## Al4P2AsSb in Pmm2
PET-OMAD-S (machine-learned potential) results
E_form: -0.39 eV per atom

## smithsonite (ZnCO3) in R-3c, +1.6% biaxial strain in the (0001) plane, other dimensions held
DFT-r2SCAN results
static dielectric constant κ: 10.7
measured: unstrained ZnCO3 (R-3c): static permittivity 9.58 (powder, coaxial line at 900 MHz)

## HfGeSi2O8 in I-4m2, tetragonal, (110) biaxial strain, ε = +1%
DFT-PBEsol results
CBM effective mass: 0.36 m_e

## Zr3Ti4N7 in Immm, orthorhombic, (100) biaxial strain, ε = -2%
DFT-PBE results
lattice constant a: 3.154 Å
b: 4.341 Å
cell length c: 21.41 Å
crystal density: 6.380 g/cm³
mean nearest-neighbour distance: 2.143 Å
shortest Ti nearest-neighbour distance: 2.118 Å

## Y2AgO4 in I4/mmm, tetragonal
PET-OMAD-S (machine-learned potential) results
average volume per atom: 13.0 Å³/atom

## Cu6GaPb in Pmm2, orthorhombic, uniaxially strained by -2% along [100]
DFT-PBEsol results
electronic density of states near the Fermi level (within about 0.2 eV): 0.290 states/eV per atom
strain energy: 1.705 meV per atom
tension-positive uniaxial stress: -2.133 GPa

## BaNiSnTe4 in I-4, tetragonal
DFT-PBE results
electronic density of states near the Fermi level (within about 0.2 eV): 0.421 states/eV per atom

## cubic SrTiO3 in Pm-3m, -0.8% biaxial strain in the (001) plane
PBE0 results
computed E_gap: 4.08 eV
measured: unstrained SrTiO3 (cubic perovskite, Pm-3m): band gap 3.2 eV

## Sc2YN3 in I4/mmm, tetragonal
DFT (LDA) results
E_form: -2.18 eV per atom

## Li7BiO6 in R3, rhombohedral
DFT-r2SCAN results
computed E_gap: 2.37 eV

## ordered Zr0.25Ti0.75O2 in P-4m2, tetragonal
SevenNet-0 (machine-learned potential) results
average volume per atom: 12.5 Å³/atom

## RuBi2FeO6 in R3, rhombohedral
DFT-PBEsol results
magnetic moment per atom: 0.39 μ_B/atom